Calculated properties

Co2RhRu in Cmmm; PBEsol; density of states within about 0.2 eV of the Fermi energy 1.363 states/eV per atom; Fermi velocity averaged over the Fermi surface 3.551 10⁵ m/s; spin polarization near the Fermi level 0.45 %; maximum atom-resolved spin moment 0.865 μ_B
anatase-type SnO2, (001) biaxial strain, ε = +1.2%; GW (G₀W₀@PBE); calculated Eg^dir 3.448 eV; vs experimental value: unstrained SnO2 (P42/mnm): band gap = 3.6 eV (bulk)
wolframite-type WMgO4, (010) in-plane biaxial strain of -3%, no out-of-plane cell relaxation; PBEsol; calculated bandgap 3.32 eV; vs experimental value: unstrained WMgO4 (wolframite, P2/c): band gap = 4.06 eV (direct, optical absorption)
ZrSiO4 in P-421m; PBE; calculated bandgap 2.75 eV; vs experimental value: ZrSiO4 (amorphous): band gap = 6.0 eV
AlAgTe2 in Pm; r²SCAN (remark: doubtful: it includes the strain energy of another functional's geometry); formation enthalpy -0.03 eV/atom
SnSi5C3Ge3 in Pm; PET-OMat-S (machine-learned potential); frequency of the lowest Γ-point optical mode (negative values denote imaginary frequencies) 41.93 1/cm
BaMnZn2 in P4/mmm, spins alternating (110) planes; PBE; volume per atom 22.3 Å3/atom
diamond (C), (111) biaxial strain, ε = +1%; PET-OMat-S (machine-learned potential); volume per atom 5.8 Å3/atom; vs experimental value: unstrained C (Fd-3m): volume = 5.67 Å³/atom (293 K, diffraction)
B3 ZnO, (111) biaxial strain, ε = +1.5%; rigid-ion Morse (force field); volume per atom 11.9 Å3/atom; vs experimental value: unstrained ZnO (P63mc): volume = 11.90 Å³/atom (293 K, diffraction)
Pt6GeSi2 in P-62m, (0001) biaxial strain, ε = +2%; PBE; volume per atom 15.4 Å3/atom
Zr2SrBaO6 in P4/mmm, (001) biaxial strain, ε = +3.6%; r²SCAN; unit cell dimension a 4.329 Å; cell parameter along the c axis 8.224 Å; crystallographic density Dx 5.424 g cm⁻³; mean NN distance 2.281 Å; shortest Sr–neighbor distance in the first coordination shell 2.953 Å; longest center-to-vertex distance in the Sr coordination polyhedron 3.061 Å
Co2NiSi6 in Fmmm; PBE; density of states within about 0.4 eV of the Fermi energy 0.278 states/eV per atom
Cd6Se5Te in R3, -2% uniaxial deformation along [0001]; LDA; unit cell dimension a 7.503 Å; cell parameter along the c axis 20.70 Å; crystallographic density Dx 5.908 g cm⁻³; mean NN distance 2.615 Å; shortest Se–neighbor distance in the first coordination shell 2.593 Å; longest center-to-vertex distance in the Se coordination polyhedron 2.628 Å
NiPtFe6 in P4/mmm; PBEsol; net magnetic moment μ 2.12 Bohr magnetons per atom
Heusler Rh2CuSn in Fm-3m; PBEsol; density of states within about 0.2 eV of the Fermi energy 0.387 states/eV per atom; Fermi velocity averaged over the Fermi surface 5.199 10⁵ m/s
BiTaK2S6 in P4/mmm, cell parameters taken from K2TaNbS6; PBE (remark: doubtful); density of states within about 0.2 eV of the Fermi energy 0.441 states/eV per atom
ordered Ge0.5Si4.5C2 in Cm, (100) in-plane biaxial strain of +1.5%, no out-of-plane cell relaxation; r²SCAN; mean NN distance 1.978 Å; shortest C–neighbor distance in the first coordination shell 1.911 Å; longest center-to-vertex distance in the C coordination polyhedron 2.080 Å
ordered Sn0.375Si0.125Ge0.5 in Cm, (001) in-plane biaxial strain of +1%, no out-of-plane cell relaxation; PBE0 (remark: doubtful: the k-mesh, or the interpolation on it, may be too coarse); calculated bandgap 0.48 eV
ordered PbSi0.5Ge1.5 in Cm; revPBE (remark: doubtful: it includes the strain energy of another functional's geometry); formation enthalpy 0.27 eV/atom
SnNb2O6 in P-3m1; PBEsol; formation enthalpy -2.29 eV/atom
Pb5Mg3O8 in Imm2; PBEsol; reciprocal of the direction-averaged inverse hole effective mass 2.245 m₀
WSe2, 2D form, under an in-plane biaxial strain of -1%; r²SCAN; strain-induced change in total energy 3.249 meV per atom; average in-plane stress (tensile positive) -1.635 N/m
InCu2Ag in F-43m; PBE; crystallographic density Dx 9.088 g cm⁻³; mean NN distance 2.748 Å; unit cell dimension a 6.347 Å; mean In-site bond distance (CN = 8) 2.748 Å
BaFe2TiO6 in R3; r²SCAN; calculated bandgap 1.56 eV
CoFeMn2 in P4/mmm; TPSS (remark: doubtful: it includes the strain energy of another functional's geometry); formation enthalpy 0.01 eV/atom
SnCuAg2 in Pm, (001) in-plane biaxial strain of +2.4%, no out-of-plane cell relaxation; r²SCAN (remark: doubtful); strain-induced change in total energy 12.15 meV per atom
2H-SiC, (10-10) biaxial strain, ε = +2.4%; AM05; frequency of the lowest Γ-point optical mode (negative values denote imaginary frequencies) 251.8 1/cm
ordered Ta0.75Nb0.25C in Pm-3m, (001) biaxial strain, ε = +0.8%; PBE; crystallographic density Dx 12.50 g cm⁻³; mean NN distance 2.228 Å; shortest Ta–neighbor distance in the first coordination shell 2.228 Å; longest center-to-vertex distance in the Ta coordination polyhedron 2.257 Å; strain perpendicular to the (001) plane -0.506 %
Bi2Mg2Ca in P-3m1, +3% uniaxial deformation along [0001]; LDA (remark: without LO-TO splitting); highest optical phonon frequency at Γ 236 1/cm
TaTiO4 in P-4m2, at a pressure of 4 GPa; RPBE; density of states within about 0.2 eV of the Fermi energy 0.654 states/eV per atom; spin polarization near the Fermi level 86.28 %; maximum atom-resolved spin moment 0.570 μ_B
AlGa2PAs2 in P3m1, (11-20) in-plane biaxial strain of +1.5%, no out-of-plane cell relaxation; GFN1-xTB (tight binding); strain-induced change in total energy 4.411 meV per atom; direction-averaged in-plane stress σip (positive for tension) 2.020 GPa
ZrSi4CGe4 in R3m, at 3 GPa; PET-OMAD-S (machine-learned potential); volume per atom 18.3 Å3/atom